Simulation summary

compound; space group; system; functional; volume per atom [Å³/atom]; expt.
Rh4PAs; R-3m; -; DFT-PBEsol; 14.5; -
hexagonal Sc2BN3; P6_3mc, hexagonal; -; DFT-PBE; 12.0; -
β-Ge3N4; P63/m; +1% biaxial strain in the (0001) plane; DFT-PBE; 12.9; -
RbZnScN2; P-4m2; -; DFT (r2SCAN); 18.9; -
monoclinic ordered GeSe0.25Te0.75; C2/m, monoclinic; at 2 GPa; DFT (r2SCAN); 24.6; -
trigonal ordered Ta0.5Nb0.5Co2; P-3m1, trigonal; ε_biax = +2% in the (0001) plane; DFT-PBE; 13.0; -
hexagonal YCo4C; P6/mmm, hexagonal; -; DFT-PBE; 12.1; -
cubic BaPbZrSnO6; F-43m, cubic; -; DFT-PBE; 14.5; -
rhombohedral AgFeMn2O6; R3, rhombohedral; -; DFT-PBEsol; 10.1; -
Gd2GaAlO6; R3; -; DFT-PBEsol; 11.8; -
orthorhombic Sn2SiC; Pmm2, orthorhombic; -; DFT-PBE; 21.3; -
YLuAl2O6; P-3m1; at 20 GPa; DFT-PBE; 10.8; -
zinc-blende InAs; F-43m; -; PET-OMat-S (machine-learned potential); 29.7; volume = 27.79 Å³/atom (diffraction)
trigonal GaAlNP; P3m1, trigonal; ε_biax = -1% in the (0001) plane; PET-OMat-S+D3(BJ) (machine-learned potential); 14.7; -
monoclinic GeSi2N4; P2_1/m, monoclinic; ε_biax = +1% in the (010) plane; PET-OMat-S (machine-learned potential); 11.5; -
monoclinic SiCO4; P2_1, monoclinic; ε_biax = +2.4% in the (010) plane; DFT (LDA); 10.4; -
InBN2; R3m; at 10 GPa; AM05; 10.0; -
tetragonal ordered PbCd1.5Zn0.5Se3; P4/mmm, tetragonal; -; DFT (r2SCAN); 24.6; -
trigonal ordered Hg0.5Zn0.5S; P3m1, trigonal; ε_biax = -3.6% in the (0001) plane; DFT (LDA); 20.8; -
orthorhombic ordered Hg0.5Cd0.5Se0.5Te0.5; Pmm2, orthorhombic; -; PET-MAD-S 1.6 (machine-learned potential); 32.3; -
monoclinic PdPt2Co3O6; C2/m, monoclinic; ε_biax = -2.4% in the (001) plane; DFT-PBEsol; 9.7; -
orthorhombic ordered Cd0.5Hg0.5Se; Pmn2_1, orthorhombic; -; DFT-PBE; 30.2; -
monoclinic Fe5Co3; C2/m, monoclinic; ε_biax = +2.4% in the (001) plane; DFT-PBEsol; 11.3; -
trigonal SbI3; P-31m, trigonal; -; DFT (LDA); 38.1; SbI3 (R-3): volume = 42.20 Å³/atom (diffraction)